First-principles data

rhombohedral MoSeTe (space group R3m) was studied in rev-vdW-DF2, where its bulk elastic modulus equals 45 GPa.
monoclinic tantalum niobium oxide (TaNbO5) (space group Pm) (-2% equibiaxial strain in (001)) was studied in PET-MAD-S 1.6 (machine-learned potential), where its volume per atom equals 13 Å³ per atom.
Experiment gives unstrained PbS (Fm-3m) a highest zone-centre phonon of 65.04 cm⁻¹ (300 K, zone-centre TO phonon). Within PET-MAD-S 1.6 (machine-learned potential), galena (PbS) (+3.6% shear deformation between [001] and [110]) (remark: without LO-TO splitting) is found to have a highest Γ-point phonon frequency of 81 1/cm.
cubic lithium magnesium chloride (Li6MgCl8) (space group Fm-3m) was studied in PBE, where its calculated Eg^dir equals 6.437 eV.